PET-MAD-S 1.6+D3(BJ) (machine-learned potential) run on In2Se4Zn (Aem2) finished: volume per atom = 26.8 Å3/atom; vs observed: In2Se4Zn (I-4): volume 26.60 Å³/atom (diffraction)
revPBE run on N3SiYZn (Cc) finished: volume per atom = 12.9 Å3/atom